Simulation summary

Within LDA, La2ZnTiO6 [R-3] is found to have a mean atomic volume of 11.8 Å³ per atom. When La2ZnTiO6 (P21/c) is measured, the volume is 12.33 Å³/atom (diffraction).

ScPt2Ag [P4/mmm] was studied in MS-PBEl, where its formation enthalpy equals -0.73 eV atom⁻¹.

W2TiSi2C5 [R3m] (+2% uniaxial strain along [0001]) was studied in HSE12s+SOC, where its mean density of states in a window of roughly ±0.2 eV centred on EF equals 0.276 states/eV per atom.

Within r2SCAN, Y2Rh3Si [R-3m] is found to have a mean atomic volume of 17.2 Å³ per atom.

Within AM05, Ga3Al2N4As [Cm] is found to have a mean density of states in a window of roughly ±0.2 eV centred on EF of 0.041 states/eV per atom.

Ti2CrMo3 [R-3m] was studied in MACE-MPA-0 (machine-learned potential), where its mean atomic volume equals 15.9 Å³ per atom.

CuAgBi [P63mc] was studied in r2SCAN, where its frequency of the lowest Γ-point optical mode (negative values denote imaginary frequencies) equals 39.98 1/cm.

NaAlSnTeSe3 [P1] (at p = 4 GPa) was studied in PBEsol, where its total (electronic + ionic) dielectric constant equals 12.2.

Ba2CaAl2As4 [C2/m] was studied in PET-OMAD-S (machine-learned potential), where its frequency of the lowest Γ-point optical mode (negative values denote imaginary frequencies) equals 56.16 1/cm, its mean phonon thermal conductivity κph at a temperature of 300 K equals 2.083 W/(m K) and its Tr(κL)/3 at 300 K with zero isotopic mass variance equals 2.088 W/(m K).

KAgAcScSe4 [P2/m] was studied in PBEsol, where its formation enthalpy equals -1.35 eV atom⁻¹.

Within PBEsol, AlVO4 [F-43m] (+2% biaxial strain in the (001) plane) is found to have a frequency of the lowest Γ-point optical mode (negative values denote imaginary frequencies) of 48.50 1/cm.

MnPdNi2 [P4/mmm] was studied in PBEsol, where its bulk modulus B0 equals 192 GPa.

ordered Sc0.4In0.6N [Imm2] was studied in PBEsol, where its electron effective mass m* equals 0.25 m_0.

Within HSE06, ScGe2SbSe5 [P3m1] is found to have a mean density of states in a window of roughly ±0.2 eV centred on EF of 0.106 states/eV per atom.

Within r2SCAN, BaMg2Cu2 [I4/mmm] (uniaxial strain ∥ [001]: +0.75%) is found to have a frequency of the lowest Γ-point optical mode (negative values denote imaginary frequencies) of 94.89 1/cm.

GaPd2Cu [Fm-3m] was studied in HSE06, where its mean density of states in a window of roughly ±0.2 eV centred on EF equals 0.342 states/eV per atom and its mean Fermi speed equals 8.824 10⁵ m/s.

ScLaPt2Al2 [P-3m1] (at 4 GPa) was studied in PBEsol (remark: without LO-TO splitting), where its highest-frequency Γ mode without LO–TO splitting equals 345 1/cm.

Within HSE06, RbZnLuBr6 [P312] is found to have a frequency of the lowest Γ-point optical mode (negative values denote imaginary frequencies) of 37.74 1/cm.

NiPd5 [Cmmm] was studied in LDA, where its magnetization M equals 0.35 Bohr magnetons per atom.

Ti6Nb4CoPd [I4/mmm] ((110) biaxial strain, ε∥ = +1.5%, ε⊥ = 0) was studied in HSE06, where its calculated electronic band gap equals 0.00 eV.

Cu2In [Cmcm] ((001) biaxial strain, ε = +0.5%) was studied in r2SCAN, where its unit-cell edge length a equals 8.849 Å, its unit cell dimension b equals 4.765 Å, its lattice parameter c equals 4.283 Å, its ρ equals 8.898 g/cc, its ⟨dNN⟩ equals 2.579 Å and its distance from indium to the closest atom in its first coordination shell equals 2.704 Å.

Within r2SCAN, Fr2NaScBr2Cl4 [I4/mmm] (cell parameters taken from Fr2AgScBr2Cl4) is found to have a ⟨dNN⟩ of 2.811 Å and an average Na-site bond length (6 nearest neighbors) of 2.824 Å.

Within HSE06, YScIn2N4 [I4/mmm] (remark: without LO-TO splitting) is found to have a highest-frequency Γ mode without LO–TO splitting of 511 1/cm.

Within PBEsol, RbMgSbI6 [P312] is found to have a mean atomic volume of 44.9 Å³ per atom.

Cs2KRbSeS [I212121] was studied in HISS, where its bulk modulus B0 equals 16 GPa.

Mg4ZnSe5 [R3m] (+3% uniaxial strain along [1-100]) was studied in SevenNet-l3i5 (machine-learned potential), where its strain energy equals 3.885 meV per atom and its axial stress under uniaxial loading (tensile positive) equals 1.620 GPa.

Within r2SCAN, MgBeGe2Sb4 [I-4] is found to have a directionally averaged hole effective mass (harmonic mean) of 0.131 m_0.

Y2OsAgC [P4/mmm] was studied in HISS (remark: without LO-TO splitting), where its highest-frequency Γ mode without LO–TO splitting equals 802 1/cm.

Sr2NbO4 [I4/mmm] (uniaxial strain ∥ [110]: +1%) was studied in HSE06 (remark: without LO-TO splitting), where its highest-frequency Γ mode without LO–TO splitting equals 606 1/cm.

Within PET-MAD-S 1.6+D3(BJ) (machine-learned potential), YPdAs [F-43m] is found to have a mean atomic volume of 21.0 Å³ per atom.

Within MACE-MPA-0 (machine-learned potential), Ti2V2Ru [R-3m] (remark: without LO-TO splitting) is found to have a highest-frequency Γ mode without LO–TO splitting of 255 1/cm.

Within rMS-RPBEl, Ca2VO4 [I4/mmm] is found to have a mean atomic volume of 12.3 Å³ per atom.